{"compound": "RbB2NbO6", "space_group": "R-3", "method": "N12", "shear modulus (Hill average) [GPa]": 29.99, "Young's modulus (Hill average) [GPa]": 74.94, "elastic constant C11 [GPa]": 212.7, "elastic constant C12 [GPa]": 34.27, "elastic constant C13 [GPa]": 34.47}
{"compound": "MgZn3Se3Te", "space_group": "Amm2", "system": "(001)-plane biaxial strain: -1.5%", "method": "DD-r2SCANH", "calculated smallest direct gap [eV]": 2.617}
{"compound": "Sr2MgS3", "space_group": "P-3m1", "method": "r2SCAN meta-GGA", "volume [Å³/atom]": 24.0}
{"compound": "ScGaAlN3", "space_group": "P3m1", "system": "+1.5% biaxial strain in (0001), no Poisson relaxation", "method": "TM", "calculated smallest direct gap [eV]": 2.178}
{"compound": "CsKS2", "space_group": "Imm2", "method": "GAM", "volume [Å³/atom]": 39.9}
{"compound": "Cs2CdH4", "space_group": "I4/mmm", "method": "OFR2", "volume [Å³/atom]": 19.6}
{"compound": "Al2In2NAsSb2", "space_group": "Fmm2", "method": "DFT (PBEsol)", "density of states within about 0.2 eV of the Fermi level [states/eV per atom]": 0.112, "shear modulus (Hill average) [GPa]": 25.04, "Young's modulus (Hill average) [GPa]": 66.65, "Poisson's ratio (Hill average)": 0.331, "longitudinal speed of sound in a polycrystal [km/s]": 4.324, "transverse speed of sound in a polycrystal [km/s]": 2.175}
{"compound": "Ta4N2PAs", "space_group": "P-6m2", "method": "HSE06 hybrid DFT", "formation energy [eV/atom]": -0.73}
{"compound": "KSr2O6I", "space_group": "R-3", "method": "r2SCAN+D4", "formation energy [eV/atom]": -1.99}
{"compound": "HfPdNi2Ge2", "space_group": "P4mm", "system": "+3% biaxial strain in (001), no Poisson relaxation", "method": "WC", "density of states within about 0.2 eV of the Fermi level [states/eV per atom]": 1.023}
{"compound": "NaSr2NSe", "space_group": "P4/mmm", "method": "DFT (PBEsol)", "volume [Å³/atom]": 23.6}
{"compound": "Ga4AlP2As3", "space_group": "R3m", "system": "(0001)-plane biaxial strain: +1.5%", "method": "HSE06 hybrid DFT", "strain normal to the (0001) plane [%]": -0.645}
{"compound": "PbMg2HgTe4", "space_group": "P2/m", "method": "DFT (PBEsol)", "highest zone-centre vibration of the computed cell [cm⁻¹]": 228.1}
{"compound": "NiCo4Pd", "space_group": "P2/m", "method": "r2SCAN meta-GGA", "volume [Å³/atom]": 11.5}
{"compound": "Au2ZnGeS4", "space_group": "I-42m", "method": "MACE-MPA-0 (machine-learned potential)", "formation energy [eV/atom]": -0.22}
{"compound": "NbCu2", "space_group": "Immm", "method": "SCAN", "density of states within about 0.2 eV of the Fermi level [states/eV per atom]": 0.445, "mean Fermi velocity [10⁵ m/s]": 4.181}
{"compound": "Ga7P4N3", "space_group": "R3m", "method": "mBEEF", "remark": "doubtful: it includes the strain energy of another functional's geometry", "formation energy [eV/atom]": -0.25}
{"compound": "In6P2AsSb3", "space_group": "P3m1", "method": "HISS+SOC", "volume [Å³/atom]": 30.0}
{"compound": "Hg2Cd2SeTe3", "space_group": "Fmm2", "method": "HSE06 hybrid DFT", "calculated band gap [eV]": 0.64}
{"compound": "BaBiO2I", "space_group": "I4mm", "method": "r2SCAN-L", "volume [Å³/atom]": 24.7, "measured": "BaBiO2I (Cmcm): volume = 24.69 Å³/atom (diffraction)"}
{"compound": "BaAuSn", "space_group": "P6_3/mmc", "method": "DFT (PBEsol)", "elastic constant C33 [GPa]": 47.22, "elastic constant C44 [GPa]": 16.75, "Drude plasma energy (mean over directions) [eV]": 3.924, "Drude plasma energy (in the basal plane) [eV]": 4.642, "Drude plasma energy (along c) [eV]": 1.759, "resistivity times mean free path, ρλ (mean over directions) [10⁻¹⁶ Ω m²]": 15.29}
{"compound": "NaBeP", "space_group": "P-6m2", "method": "DFT (PBEsol)", "calculated smallest direct gap [eV]": 1.506}
{"compound": "CsCl-type ruthenium aluminide", "system": "+1.5% shear deformation between [001] and [110]", "method": "PET-MAD-S 1.6 (machine-learned potential)", "lowest optical phonon at the zone centre (negative if imaginary) [cm⁻¹]": 310.1}
{"compound": "Ga2Al2PAs3", "space_group": "Cm", "method": "r2SCAN+D3(BJ)", "remark": "without LO-TO splitting", "highest zone-center phonon [cm-1]": 418}
{"compound": "CuSnF6", "space_group": "P-1", "system": "ε_[010] = -4.5%, uniaxial", "method": "CHGNet 0.3.0 (machine-learned potential)", "remark": "without LO-TO splitting", "highest zone-center phonon [cm-1]": 511}
{"compound": "MgGeN2 (magnesium germanium nitride)", "space_group": "R3m", "system": "ε_[0001] = -0.5%, uniaxial", "method": "HSE06 hybrid DFT", "volume [Å³/atom]": 11.8}
{"compound": "HfPd3Au2", "space_group": "Cmmm", "method": "SevenNet-l3i5 (machine-learned potential)", "bulk modulus [GPa]": 147}
{"compound": "SiSe2 (silicon diselenide)", "space_group": "P3_221", "method": "DFT (PBEsol)", "volume [Å³/atom]": 24.7, "measured": "SiSe2 (Ibam): volume = 28.28 Å³/atom (diffraction)"}
{"compound": "SiGe", "space_group": "P-6m2", "system": "+3.6% shear deformation between [0001] and [11-20]", "method": "HSE06 hybrid DFT", "mean distance to the nearest neighbour [Å]": 2.385, "shortest distance from Ge to its first shell of neighbours [Å]": 2.389, "longest distance from Ge to its first shell of neighbours [Å]": 2.476}
{"compound": "RbCdP", "space_group": "P4/nmm", "method": "PET-OMat-S+D3(BJ) (machine-learned potential)", "formation energy [eV/atom]": -0.34}
{"compound": "AgIrS2", "space_group": "R-3m", "method": "r2SCAN meta-GGA", "hole mass (harmonic mean over directions) [m_e]": 0.667}
{"compound": "Mg2Sn2P3Sb", "space_group": "C2", "method": "DFT (PBEsol)", "transverse speed of sound in a polycrystal [km/s]": 2.419, "elastic Debye temperature [K]": 269.1}